Calculated properties

- TaON(100) [P2_1/c]/BiGaO3(001) [Pcca]: r²SCAN+rVV10 W_sep 1.80 J/m2, shortest interfacial contact distance 1.94 Å, interface dipole barrier 0.215 eV
- P42/mnm IrO2(101) on P21/c ZrO2(110): r²SCAN+rVV10 (remark: this method failed a lab check: work of separation) W_sep 1.61 J/m2
- W(110) [Im-3m] deposited on HfSiO4(101) [I4_1/amd]: r²SCAN+rVV10 with HSE06 band edges (remark: this method failed a lab check: a barrier's change between two metals on one substrate) Ec − EF at the interface 3.01 eV, EF − Ev at the interface 4.28 eV
- YNi2Si2 (P4/nmm, No. 129): r2SCAN V/N 14.7 Å³ per atom; vs lab value: YNi2Si2 (I4/mmm): volume 14.97 Å³/atom (diffraction)
- junction between In0.125Al0.75Ga0.125N and GaN on GaN(0001): HSE06 with spin–orbit coupling (remark: this method failed a lab check: barrier for holes) VBO (In0.125Al0.75Ga0.125N relative to GaN) -0.368 eV
- GaSe(0001) [P-6m2] on a SnO(001) [P4/nmm] substrate: r²SCAN+rVV10 with HSE06 band edges VBO (GaSe relative to SnO) -1.07 eV, CBO (GaSe relative to SnO) 0.472 eV
- CaF2(110) [Fm-3m]/KO(110) [Cmce]: r²SCAN+rVV10 W_sep 0.784 J/m2, shortest interfacial contact distance 2.23 Å, interface dipole barrier 0.407 eV
- K(110) [Im-3m]/TiN(100) [Fm-3m]: r²SCAN+rVV10 W_sep 0.425 J/m2, shortest interfacial contact distance 2.96 Å, contact potential difference -0.426 eV
- InVO4(001) [Cmcm] on a BiScO3(010) [Cc] substrate: r²SCAN+rVV10 with HSE06 band edges VBO (InVO4 relative to BiScO3) -0.604 eV, CBO (InVO4 relative to BiScO3) 0.459 eV
- Fm-3m CdF2(111) on Fd-3m Si(111): r²SCAN+rVV10 with HSE06 band edges VBO (CdF2 relative to Si) -4.56 eV, CBO (CdF2 relative to Si) -0.450 eV; vs lab value: the interface of Si with CdF2: conduction band offset 0.6 eV (Si's edge is the higher, film, across a thin CaF2 layer on Si(111), XPS)
- ZrB2(10-11) [P6/mmm]/ZrO2(11-1) [P2_1/c]: r²SCAN+rVV10 (remark: this method failed a lab check: work of separation) W_sep 1.68 J/m2
- ZrNi2RuBe2 (001) (Cmmm, No. 65), no spin: r2SCAN E_surf 2.53 J/m2
- Pbcm PbO(100) on R-3m MgB9N(0001): r²SCAN+rVV10 W_sep 0.251 J/m2, shortest interfacial contact distance 2.01 Å, interface dipole barrier -1.19 eV
- Sr3Sc2O6 (I4/mmm, No. 139): r2SCAN net magnetization 0.00 μB/atom
- Rh(001)/YF3(001): r²SCAN+rVV10 with HSE06 band edges Ec − EF at the interface 4.84 eV
- GeO2(110) [P4_2/mnm] on a MnO2(110) [P4_2/mnm] substrate, lattice match 2: r²SCAN+rVV10 with HSE06 band edges VBO (GeO2 relative to MnO2) -0.266 eV, CBO (GeO2 relative to MnO2) 1.71 eV